{"formula": "B1-phase Al0.67Sc0.33N with B occupying 8.33% of cation sites", "case": "zero pressure, one Al28Sc16B4N48 SQS", "xc": "PBEsol", "remark": "not checked against measurements", "unit-cell parameter a [Å]": 4.225}
{"formula": "CaZnPb", "sg": "P63/mmc", "xc": "r2SCAN", "a-axis lattice constant [Å]": 4.624, "cell parameter along the c axis [Å]": 8.485}
{"formula": "CsCl-type TiRe", "xc": "RPBE", "a-axis lattice constant [Å]": 3.136, "observed": "a = 3.118 Å (diffraction)"}
{"formula": "NaCl-type GaN with 8.33% Mg and 8.33% Ti substitution on the cation sublattice", "case": "zero pressure, one Ga40Mg4Ti4N48 SQS", "xc": "r²SCAN+rVV10", "remark": "not checked against measurements", "unit-cell parameter a [Å]": 4.223}
{"formula": "perovskite SrTiO3 with 1 Al for Ti and 1 Nb for Ti in 8 formula units", "case": "lowest arrangement found, stress-free, space group Pm, pseudocubic axes a ≤ b ≤ c", "xc": "r²SCAN+rVV10", "remark": "not checked against measurements", "cell parameter a [Å]": 3.889, "lattice constant b [Å]": 3.889, "unit-cell edge length c [Å]": 3.906, "cell volume per formula unit [Å³]": 59.08, "average cation–anion–cation bond angle between linked octahedra [deg]": 173.0}
{"formula": "Mg and Zr co-doped wurtzite GaN (8.33% and 8.33% of cation sites, respectively)", "case": "(0001)-oriented film at +2% biaxial strain, single Ga40Mg4Zr4N48 special quasirandom structure", "xc": "PBEsol", "remark": "not checked against measurements", "unit-cell parameter a [Å]": 3.301, "cell parameter c [Å]": 5.131}
{"formula": "Hf0.5Zr0.5O2 (polar orthorhombic Pca2₁) doped with Mg on 3.12% of the cation sublattice and charge-balanced by vacancies on 1.56% of O sites", "case": "(001)-oriented film at -2% biaxial strain, single Zr16Hf15MgO63 special quasirandom structure", "xc": "LDA", "remark": "not checked against measurements", "unit-cell parameter a [Å]": 5.084, "b [Å]": 4.896, "cell parameter c [Å]": 5.098}
{"formula": "planar-constrained hexagonal h-AlN with 25% of the cations replaced by Mg and 25% by Ti", "case": "zero pressure, one Al24Mg12Ti12N48 SQS", "xc": "r2SCAN", "remark": "not checked against measurements", "unit-cell parameter a [Å]": 3.411, "cell parameter c [Å]": 4.212}
{"formula": "molybdenum disilicide", "sg": "I4/mmm", "case": "C11b structure, at a fixed hydrostatic pressure of 4 GPa", "xc": "PBEsol", "a-axis lattice constant [Å]": 3.172, "cell parameter along the c axis [Å]": 7.785, "observed": "MoSi2 (C11b, I4/mmm) at ambient pressure: a = 3.19, c = 7.83 Å"}
{"formula": "Be-doped layered hexagonal Zn0.67Mg0.33O (8.33% of cation sites, layers held flat)", "case": "zero pressure, one Zn28Mg16Be4O48 SQS", "xc": "r2SCAN", "remark": "not checked against measurements", "unit-cell parameter a [Å]": 3.375, "cell parameter c [Å]": 4.412}
{"formula": "NaCl-type AlN with 12.5% Be and 12.5% Si substitution on the cation sublattice", "case": "zero pressure, one Al36Be6Si6N48 SQS", "xc": "PBEsol", "remark": "not checked against measurements", "unit-cell parameter a [Å]": 4.000}
{"formula": "Mg and Ta co-doped wurtzite AlN (16.7% and 8.33% of cation sites, respectively)", "case": "(0001)-oriented film at -2% biaxial strain, single Al36Mg8Ta4N48 special quasirandom structure", "xc": "r2SCAN", "remark": "not checked against measurements", "unit-cell parameter a [Å]": 3.120, "cell parameter c [Å]": 5.106}